tetragonal gold copper germanide (Au₃Cu₂Ge) (P4/mmm, no. 123) was studied in SCAN+rVV10 (remark: doubtful: it includes the strain energy of another functional's geometry), where its E_f equals -0.01 eV/atom.

Within BLYP, an yttrium atom occupying a calcium lattice site in rhombohedral Ca₂Pd₃Zn intermetallic (R3̄m, no. 166) (site fraction 1/8) is found to have a near-Fermi-level density of states (DOS, window half-width ≈ 0.4 eV) of 0.385 states/eV per atom.

Within DFT-PBEsol, Hf3IrAl3Si2 (P-62m) is found to have a near-Fermi-level density of states (DOS, window half-width ≈ 0.2 eV) of 0.613 states/eV per atom, a G_VRH of 66.97 GPa, a Young's modulus (Voigt–Reuss–Hill average) of 175.6 GPa, a second-order elastic constant C11 of 214.6 GPa, a second-order elastic constant C12 of 119.3 GPa and a second-order elastic constant C13 of 118.1 GPa.

Within DFT-PBEsol, a (010)-oriented surface of monoclinic La₆SbTe₃S₂ (C2/m, no. 12) (13.0 Å thick film) is found to have a near-Fermi-level density of states (DOS, window half-width ≈ 0.2 eV) of 0.546 states/eV per atom.

Within PET-OMat-S (machine-learned potential), a (010)-oriented surface of orthorhombic nickel tin antimonide (Ni₂SnSb) (Pbcm, no. 57) (10.2 Å thick film) is found to have a surface formation energy of 0.98 J m-2.

An antimony atom occupying a selenium lattice site in cubic ordered Mg₀.₂₅Cd₀.₇₅Se (P4̄3m, no. 215) (site fraction 1/16) was studied in DFT-PBEsol, where its substitutional energy equals 2.58 eV.

Sc3Au2Al2Zn2 (Cm) was studied in r2SCAN+SOC, where its near-Fermi-level density of states (DOS, window half-width ≈ 0.4 eV) equals 0.509 states/eV per atom.

Neutral interstitial carbon in hexagonal PtAg₁₅ intermetallic (P6̄m2, no. 187) (supercell size: 32 atoms) was studied in DFT-PBEsol, where its near-Fermi-level density of states (DOS, window half-width ≈ 0.4 eV) equals 0.281 states/eV per atom.

The (110) surface of ScRuNiZn (F-43m) (8.6 Å film) was studied in hybrid DFT (HSE06), where its computed E_gap equals 0.00 eV.

A (110)-oriented surface of tetragonal CrMnAl₂ intermetallic (P4mm, no. 99) (6.1 Å thick film) was studied in hybrid DFT (HSE06), where its computed E_gap equals 0.00 eV.

The (110) surface of Zr2Co3Si4 (Cmce) (4.8 Å film) was studied in DFT (LDA), where its work function φ equals 4.72 eV.

Within DFT (r2SCAN), triclinic FePO₄ (P1̄, no. 2) is found to have a cell length a of 5.267 angstrom, a unit-cell parameter b of 5.318 angstrom and a c-axis length of 6.337 angstrom.

A neutral vacancy on the silver sublattice in tetragonal AgInGeSe₄ (I4̄, no. 82) (35-atom host supercell, chemical potentials taken from the elemental phases) was studied in SevenNet-0 (machine-learned potential), where its defect formation energy equals 0.63 eV.

Within DFT (r2SCAN), a zinc atom occupying a copper lattice site in orthorhombic Cs₄Cu₂SbBi (Amm2, no. 38) (12.5% Zn-doped) is found to have a total magnetization of the cell of 1 μ_B and a highest spin magnetic moment among all atomic sites of 0.090 μ_B.

Within DFT-PBEsol, tetragonal lanthanum scandium aluminum oxide (LaScAl₂O₆) (P4/mmm, no. 123) is found to have an average volume per atom of 10.1 Å^3/atom.

Within HSE12s, kotulskite (PdTe) is found to have a near-Fermi-level density of states (DOS, window half-width ≈ 0.2 eV) of 0.414 states/eV per atom and a ⟨vF⟩ of 6.814 10⁵ m/s.

monoclinic lithium iron tungsten oxide (LiFeW₂O₈) (C2/c, no. 15) was studied in r2SCAN+rVV10 (remark: not the ground state), where its highest spin magnetic moment among all atomic sites equals 4.031 μ_B. As measured, it has an ordered moment of 4.2 μB (for Fe, give or take 0.1, the amplitude of a nearly circular cycloid, at 5 K, by neutron diffraction, on a powder).

Within DFT-PBEsol, a (110)-oriented surface of orthorhombic Sc₂Cu₂Sn intermetallic (Cmmm, no. 65) (11.8 Å thick film) is found to have a work function φ of 3.42 eV.

Neutral interstitial lithium in monoclinic ordered BeHg₀.₅Zn₀.₅S₂ (Cm, no. 8) (supercell size: 32 atoms) was studied in DFT (r2SCAN), where its total magnetization of the cell equals 1 μ_B and its highest spin magnetic moment among all atomic sites equals 0.188 μ_B.

Within r2SCAN+SOC, neutral aluminum on the yttrium site (4-fold site) in tetragonal Y₃Al₂ intermetallic (P4/mbm, no. 127) (30-site supercell, μ_Al at the Al-rich limit) is found to have a defect formation energy of -0.76 eV.

A (110)-oriented surface of tetragonal AgBSe₂ (I4̄2d, no. 122) (6.0 Å thick film) was studied in TM, where its ionization potential equals 5.50 eV.

Within hybrid DFT (HSE06), a (010)-oriented surface of orthorhombic La₅IrGa₂ intermetallic (Pbam, no. 55) (12.1 Å thick film) is found to have a computed E_gap of 0.00 eV.

Within DFT (LDA), a boron atom occupying a carbon lattice site (next to 4 Ge) in monoclinic Ge₆Si₅C₃ (Cm, no. 8) (site fraction 1/6) is found to have a near-Fermi-level density of states (DOS, window half-width ≈ 0.4 eV) of 0.100 states/eV per atom.

Neutral selenium on the sulfur site (next to 2 Mo and 1 Nb) in triclinic NbMoS₂Se₂ (P1̄, no. 2) (supercell size: 24 atoms) was studied in DFT (r2SCAN), where its near-Fermi-level density of states (DOS, window half-width ≈ 0.4 eV) equals 0.500 states/eV per atom.